Computed values

InNb6S8 (space group P-3), wavelength: 633, thickness: 10 | r2SCAN+rVV10, for the best-conducting or the mean polarisation | lowest plasmon energy for the most conductive or the average polarisation: 0.96 eV
Rb2GaAlF6 (space group Fm-3m) | TASK | calculated TASK lowest direct band gap minus fundamental band gap: 0.14 eV
Ta5Mo2Re (space group P4mm) | r2SCAN | volume per atom: 16.8 Å^3/atom
lithium hydroxide (space group P4/nmm) | rev-vdW-DF2 | volume per atom: 9.0 Å^3/atom [experimental value: volume 9.08 Å³/atom (diffraction)]